We ran MACE-MPA-0 (machine-learned potential) on C₂Ni₃Ru₃Sc₂ in P4̄m2 (+1% (001) biaxial strain) and found that its V/N is 12.8 Å3/atom.

When manganese tris(metaphosphate) in Cc is calculated with PBE+U, the V/N is 14.5 Å3/atom. As measured, MnP3O9 (Pccn) has a volume of 12.66 Å³/atom (diffraction).

When lutetium orthotantalate in P4̄m2 (external pressure of 12 GPa) is calculated with DFT-PBEsol (remark: doubtful), the V/N is 10.3 Å3/atom. When LuTaO4 (P2/c) at ambient pressure is measured, the volume is 11.92 Å³/atom (diffraction).

We ran PET-OMat-S (machine-learned potential) on diopside (calcium magnesium disilicate) in C2/c (under uniaxial strain of +0.75% in the [010] direction) and found that its V/N is 11.5 Å3/atom. In experiments on unstrained CaMgSi2O6 (C2/c), the volume is 10.98 Å³/atom (diffraction).

We ran DFT-PBE on Cl₃Cs₂GeI₃ in R3m (under uniaxial strain of -0.75% in the [0001] direction) and found that its V/N is 41.0 Å3/atom.

When BiSbSe₃ in R3m (+0.5% (0001) biaxial strain) is calculated with rVV10, the V/N is 29.3 Å3/atom.

We ran revTPSS on Ca₃Cl₃P perovskite and found that its V/N is 26.3 Å3/atom. Experimentally, Ca3Cl3P (Pm-3m) has a volume of 26.22 Å³/atom (diffraction).

We ran DFT (LDA) on Al₂CuRu in P4/mmm and found that its V/N is 12.7 Å3/atom.

When AlInPSb in Pmm2 (-2% (001) biaxial strain) is calculated with DFT-PBE, the V/N is 27.2 Å3/atom.

When D022 TiAl3 in I4/mmm (+3% biaxial strain in the (001) plane) is calculated with MACE-MPA-0 (machine-learned potential), the V/N is 16.3 Å3/atom.

We ran DFT-r2SCAN on MoN₂W in Cc (+0.5% (010) biaxial strain) and found that its V/N is 10.2 Å3/atom.

When Ga₂NiPt₄Re in R3̄m is calculated with DFT-PBEsol, the V/N is 14.4 Å3/atom.

We ran revPBE+D3(BJ) on HgI₄Li₂ in I4̄ and found that its V/N is 34.5 Å3/atom.

We ran DFT-PBE on CdTe₂Zn in P3m1 (-0.75% (0001) biaxial strain) and found that its V/N is 32.5 Å3/atom.

We ran DFT (LDA) on zirconium(IV) oxide in P4₂/nmc (external pressure of 1.5 GPa) and found that its V/N is 10.7 Å3/atom. In experiments on ZrO2 (P42/nmc) at ambient pressure, the volume is 11.13 Å³/atom (diffraction).

When HfZrN2 in P3m1 is calculated with PET-MAD-S 1.6 (machine-learned potential), the V/N is 11.8 Å3/atom.

We ran PET-OMat-S (machine-learned potential) on alpha-CsPbI3 in Pm-3m and found that its V/N is 52.3 Å3/atom. Measurements on CsPbI3 (Pnma) find a volume of 44.51 Å³/atom (295 K, diffraction).

We ran PBE+D3(BJ) on CdCu₂O₄Sn in C2 and found that its V/N is 15.3 Å3/atom.

We ran vdW-DF2 on hafnium zirconate in P4̄m2 (under uniaxial strain of +3% in the [110] direction) and found that its V/N is 12.4 Å3/atom.

We ran PET-OMat-S (machine-learned potential) on Ta3Nb2C5 in R-3m (-1% uniaxial strain along [11-20]) and found that its V/N is 11.3 Å3/atom.

When stannite copper zinc tin selenide (+0.5% (100) biaxial strain) is calculated with PET-MAD-S 1.6 (machine-learned potential), the V/N is 23.3 Å3/atom. In the lab, unstrained Cu2ZnSnSe4 (I-42m) shows a volume of 22.93 Å³/atom (diffraction).

We ran CHGNet 0.3.0 (machine-learned potential) on Ag₃AuIn₄ in P3m1 and found that its V/N is 22.4 Å3/atom.

When AlCs₂H₆Na in Fm3̄m is calculated with SevenNet-l3i5 (machine-learned potential), the V/N is 16.2 Å3/atom.

We ran DFT (LDA) on Al4P3As in I-42m (+0.5% biaxial strain in the (001) plane) and found that its V/N is 20.7 Å3/atom.